r2SCAN run on ordered Cs0.5Rb0.5NbN2 (Pbca) finished: mean atomic volume = 20.2 Å³ per atom
r²SCAN+rVV10 run on demicheleite-(Br) (BiSBr) (Pnma) finished: mean atomic volume = 27.4 Å³ per atom [measured: volume = 26.00 Å³/atom (diffraction)]
r2SCAN run on RbSb(BO3)2 (R-3) finished: mean atomic volume = 13.4 Å³ per atom [measured: RbSb(BO3)2 (Cc): volume = 12.67 Å³/atom (293 K, diffraction)]
r2SCAN run on Ba2YNbO6 (Fm-3m) finished: mean atomic volume = 15.1 Å³ per atom [measured: volume = 14.99 Å³/atom (diffraction)]